Computed values

GdCuO2 (P63/mmc); OFR2; maximum local spin moment: 6.629 Bohr magnetons
SrAg2RhF8 (P2/m); HSE12s; maximum local spin moment: 0.341 Bohr magnetons
Mg2MnI3Br3 (P1); LAK; maximum local spin moment: 4.494 Bohr magnetons
CsVF3 (Pm-3m); r2SCAN; maximum local spin moment: 2.463 Bohr magnetons
Cu2FeAlO4 (P-3m1), (11-20) surface, slab thickness = 7.0 Å; HSE06; maximum local spin moment: 4.137 Bohr magnetons
elpasolite K2NaCuF6; LDA+U (remark: not the ground state); maximum local spin moment: 1.119 Bohr magnetons
CuPN2 (I-42d), Mo substituting for P, 6.25% Mo; r2SCAN (remark: doubtful: differences from other cells or methods may come from unequal k-meshes, smearings or other settings); maximum local spin moment: 0.578 Bohr magnetons
Ta2SnO6 (C2/c), Fe substituting for Ta, 1 in 8; PBEsol (remark: doubtful: differences from other cells or methods may come from unequal k-meshes, smearings or other settings); maximum local spin moment: 1.843 Bohr magnetons
Mg2VI6 (C2/m), freestanding sheet, 1 layer thick; LDA; maximum local spin moment: 2.544 Bohr magnetons
Sr4TiCoO8 (Cmmm); HSE06; maximum local spin moment: 1.026 Bohr magnetons
alpha-PbCl2-type MnF2, (001) surface, slab thickness = 3.4 Å; r2SCAN (remark: not the ground state); maximum local spin moment: 4.411 Bohr magnetons
Cs2MnBr6 (Fm-3m), (111) surface, slab thickness = 12.2 Å; EV93; maximum local spin moment: 3.134 Bohr magnetons
KCrS2O8 (P-3); TASK; maximum local spin moment: 3.033 Bohr magnetons
Y2V2O7 (C2/m); r2SCAN; maximum local spin moment: 0.830 Bohr magnetons
LaUAs2 (P4/mmm); r2SCAN (remark: doubtful: the run may have ended in a false, metastable or unconverged electronic or spin state); maximum local spin moment: 2.460 Bohr magnetons; enthalpy of mixing ΔH_mix from the Fm-3m end members UAs and LaAs: 54.14 meV atom⁻¹
Pb2HfRuO6 (I4/m), (100) surface, slab thickness = 8.5 Å; HSE06; maximum local spin moment: 1.305 Bohr magnetons
inverse spinel Co2TiO4 (Imma); r2SCAN (remark: not the ground state); maximum local spin moment: 2.632 Bohr magnetons; vs observed: Co2TiO4 (alloy, Fd-3m): ordered moment = 2.11 μB (for Co, 1.6 K, neutron powder diffraction)
scheelite-type SrMoO4, H(O), 2.5% H doping; HISS (remark: doubtful: differences from other cells or methods may come from unequal k-meshes, smearings or other settings); maximum local spin moment: 0.487 Bohr magnetons
FeNbO4 (C2/m); r2SCAN+rVV10 (remark: not the ground state); maximum local spin moment: 4.027 Bohr magnetons
Sr3Cu2Fe2As4 (P-3m1), neutral Fe(Cu), supercell size: 33 atoms; HSE06; maximum local spin moment: 3.533 Bohr magnetons
Lu2SiO5 (P21/c), Hf substituting for Lu (site 2 of 2), 1 in 8; HSE06 (remark: doubtful: differences from other cells or methods may come from unequal k-meshes, smearings or other settings); maximum local spin moment: 0.277 Bohr magnetons
NiC2N2Se2 (C2/m); mBJ; maximum local spin moment: 1.592 Bohr magnetons
Cs2CaMnF6 (Fm-3m); r2SCAN+rVV10; maximum local spin moment: 4.442 Bohr magnetons
Ba3HfSn2O9 (P-3m1), Na substituting for Ba (site 2 of 2), 1 in 9; r2SCAN; maximum local spin moment: 0.048 Bohr magnetons
MnPd2O6 (P-31m); r2SCAN; maximum local spin moment: 2.869 Bohr magnetons
Cs2LiMnH6 (P-3); r2SCAN; maximum local spin moment: 2.084 Bohr magnetons
K2MnCl6 (Fm-3m); PBEsol; maximum local spin moment: 2.724 Bohr magnetons
NiAlS2 (I-42d), (110) surface, slab thickness = 7.3 Å; PBEsol; maximum local spin moment: 0.889 Bohr magnetons
CrSb3SeS7 (R3m); HSE06; maximum local spin moment: 2.903 Bohr magnetons
Ba2NiB2O6 (C2/m), (010) surface, slab thickness = 7.9 Å; rMS-RPBEl; maximum local spin moment: 1.707 Bohr magnetons
PbMnBr4 (P2/m), freestanding sheet, number of layers: 2; HLE16; maximum local spin moment: 4.652 Bohr magnetons
RbNiBr3 (P63/mmc); optPBE-vdW (remark: not the ground state); maximum local spin moment: 1.375 Bohr magnetons